First-principles data

According to HSE06, trigonal LiAgTiF6 (P-31c) has a calculated direct gap Eg^dir of 4.19 eV.
According to HSE06, CaYIO6 (P-31c) has a calculated band-gap energy of 4.75 eV.
According to the study of doping limits (r2SCAN, against HSE06's band edges), orthorhombic Cu3VTe2Se2 (Cmm2) has an n-type doping limit below the conduction band minimum of -0.04 eV and a p-type Fermi level limit above Ev of -0.41 eV.
According to HSE06, Ca5Si2N6 (C2/m) has a calculated band-gap energy of 3.73 eV.
In experiments on Cu3SbS3 (I-43m), the volume is 19.51 Å³/atom (diffraction). At the r2SCAN level, orthorhombic Cu3SbS3 (P212121) shows an average volume per atom of 19.1 Å³/atom.
According to r2SCAN, the (1 1 2) surface of monoclinic Co3Pd4 (C2/m) (remark: on (112), C next to Co, H to Co and Pd) has a dissociation barrier of adsorbed CH4 (r2SCAN) of 1.09 eV, a r2SCAN CH4(g) dissociative chemisorption barrier of 0.993 eV and a TS energy for CH4 bond scission calculated with the r2SCAN meta-GGA of 0.99 eV.
According to r2SCAN, cubic Mg3MnNi2 (Fd-3m) has a volumetric mass density of 4.33 g/cc, an energy above the convex hull of competing phases of -11 meV/atom, an E_coh of 3.11 eV per atom and a density of states at the Fermi level of 0.55 per eV per atom.
In experiments on TiN (Fm-3m), the density is 5.4 g/cm³ (cubic (fcc)) and the cohesive energy is 305 kcal/mol, or 6.61 eV per atom. According to r2SCAN, titanium nitride has a volumetric mass density of 5.42 g/cc, an E_coh of 6.68 eV per atom and a density of states at the Fermi level of 0.407 per eV per atom.